{"formula": "La2Ru2Si2C", "sg": "C2/m", "xc": "r2SCAN", "volume [Å³ per atom]": 19.2}
{"formula": "PdSe", "sg": "P42/mmc", "xc": "r2SCAN", "volume [Å³ per atom]": 21.9, "experimental value": "PdSe (P42/mbc): volume = 19.50 Å³/atom (153 K, diffraction)"}
{"formula": "Cu2SnTeS2", "sg": "Imm2", "xc": "r2SCAN", "volume [Å³ per atom]": 22.6}
{"formula": "CaNiGe2", "sg": "Cmcm", "xc": "r2SCAN", "volume [Å³ per atom]": 18.2}
{"formula": "Er3Rh3Ga8", "sg": "Immm", "xc": "r2SCAN", "volume [Å³ per atom]": 17.5}
{"formula": "CsPbLaF6", "sg": "P3", "xc": "PBE0", "volume [Å³ per atom]": 17.5}
{"formula": "Ga2Ti5N3", "sg": "R-3m", "xc": "r2SCAN", "volume [Å³ per atom]": 12.2}
{"formula": "Mn2FeCr3O8", "sg": "R-3m", "xc": "r²SCAN+U", "volume [Å³ per atom]": 10.8}
{"formula": "Sn3WO6", "sg": "P63", "xc": "r²SCAN+rVV10", "volume [Å³ per atom]": 17.2}
{"formula": "SrAg2", "sg": "Imma", "xc": "r2SCAN", "volume [Å³ per atom]": 25.5, "experimental value": "volume = 25.57 Å³/atom (diffraction)"}
{"formula": "yttrium aluminium monoclinic (Y4Al2O9)", "xc": "r2SCAN", "volume [Å³ per atom]": 13.6, "experimental value": "volume = 13.60 Å³/atom (293 K, diffraction)"}
{"formula": "SrCaPd", "sg": "P21/c", "xc": "r2SCAN", "volume [Å³ per atom]": 31.8}
{"formula": "ordered Cd0.5Zn0.5GeP2", "sg": "I-4", "xc": "HSE06", "volume [Å³ per atom]": 21.3}
{"formula": "ScGaO3", "sg": "C2/m", "xc": "r2SCAN", "volume [Å³ per atom]": 11.8}
{"formula": "LaGeBi", "sg": "Cmcm", "xc": "r²SCAN+rVV10", "volume [Å³ per atom]": 28.3}
{"formula": "Zr4Pt2N", "sg": "Fd-3m", "xc": "r2SCAN", "volume [Å³ per atom]": 17.5}